At the DFT (PBEsol) level, Ga3In3P2As4 (space group P3m1, No. 156) shows an incompressibility of 64 GPa.

According to MACE-MPA-0 (machine-learned potential), BiIn2Ni3 (space group P6/mmm, No. 191) (P6/mmm order with 33% unlike pairs) has an incompressibility of 81 GPa.

According to DFT (PBEsol), MgCaOS (space group P63mc, No. 186) has an incompressibility of 73 GPa.

According to PET-OMAD-S (machine-learned potential), Ga3AgAsPSe2 (space group P1, No. 1) has an incompressibility of 63 GPa.

According to PET-OMat-S (machine-learned potential), RhRuCa2O6 (space group C2/m, No. 12) has an incompressibility of 153 GPa.

According to PET-OMat-S (machine-learned potential), AuNb (space group Pnma, No. 62) has an incompressibility of 173 GPa.

At the r2SCAN meta-GGA level, K2GeCl6 (space group I4/m, No. 87) shows an incompressibility of 17 GPa.

At the PET-OMat-S (machine-learned potential) level, PdRbCsC2 (space group P3m1, No. 156) shows an incompressibility of 30 GPa.

According to DFT-LDA, MnScGe (space group P4/nmm, No. 129) has an incompressibility of 123 GPa.

At the PET-OMAD-S (machine-learned potential) level, CsCl-type AgSc shows an incompressibility of 86 GPa.

According to PET-OMat-S (machine-learned potential), ZnFe8 (space group I4/mmm, No. 139) has an incompressibility of 118 GPa.

According to r2SCAN meta-GGA, C40 VSi2 (space group P6422, No. 181) has an incompressibility of 189 GPa. When it is measured, the bulk modulus is 167.2 GPa (single crystal, Hill average of measured single-crystal elastic constants).